{"compound": "Mn3Ni3N2", "space_group": "C2", "method": "LDA, by the generalised Bloch theorem", "energy lowering from the most stable collinear to a spiral spin structure, calculated with generalised Bloch boundary conditions [meV per magnetic atom]": 5.1, "pitch length of the magnetic spiral calculated with the generalized Bloch theorem [angstrom]": 13}
{"compound": "ScInN2", "space_group": "P3", "method": "DFT-r2SCAN", "ΔEf [eV/atom]": -0.99}
{"compound": "Sc2RhO5", "space_group": "P-3c1", "method": "DFT-r2SCAN", "remark": "the magnetic order is undecided", "largest atom-resolved magnetic moment [Bohr magnetons]": 0.56, "magnetization [T]": 0.13, "spin polarization ratio at the Fermi energy (absolute value) [%]": 100, "energy of the lowest non-ferromagnetic order relative to the ferromagnetic state [meV per magnetic atom]": 0.0}
{"compound": "(102) Ce2MnSe4 surface", "space_group": "P21", "method": "DFT-r2SCAN", "ionization potential [eV]": 4.38}
{"compound": "CeVO4", "space_group": "P21/m", "method": "DFT-r2SCAN", "compression modulus [GPa]": 63, "experiment": "CeVO4 (zircon, I41/amd): bulk modulus 118.9 GPa (high-pressure powder XRD)"}
{"compound": "BaCo2Sn2N", "space_group": "I4/mmm", "method": "DFT-r2SCAN", "atomic volume [Å^3/atom]": 19.7}
{"compound": "BaIr2O6", "space_group": "P-31m", "method": "DFT-r2SCAN", "compression modulus [GPa]": 96}
{"compound": "GdIrSi", "space_group": "P213", "method": "DFT-HSE06", "computed bandgap [eV]": 0.00}
{"compound": "BaTh3ON4", "space_group": "R3m", "method": "DFT-r2SCAN", "ΔEf [eV/atom]": -2.02}
{"compound": "AgMgF4", "space_group": "Cc", "method": "DFT-r2SCAN", "computed direct gap Eg^dir [eV]": 0.90}
{"compound": "Ni3HfO5", "space_group": "P-1", "method": "r2SCAN+U", "computed bandgap [eV]": 3.07}
{"compound": "HfTiON2", "space_group": "Ibca", "method": "r2SCANh", "net magnetic moment μ [μ_B/atom]": 0.00}
{"compound": "Mn5Ga3Ge2", "space_group": "Cmcm", "method": "DFT-r2SCAN", "ΔEf [eV/atom]": -0.12}
{"compound": "Fe13Pt3", "space_group": "Amm2", "method": "DFT-r2SCAN", "ΔEf [eV/atom]": -0.14}
{"compound": "FeRuP3", "space_group": "Pmn21", "method": "r2SCAN+rVV10", "crystallographic density Dx [g/cm3]": 6.29, "ΔE vs. competing phases [meV/atom]": 33, "atomisation energy per atom [eV/atom]": 5.03, "density of states at the Fermi level [per eV per atom]": 0.03}
{"compound": "BaV2F12", "space_group": "Fd-3", "system": "start: r²SCAN", "method": "derived from DFT (r2SCAN)", "r²SCAN bandgap before the G₀W₀ correction [eV]": 3.81}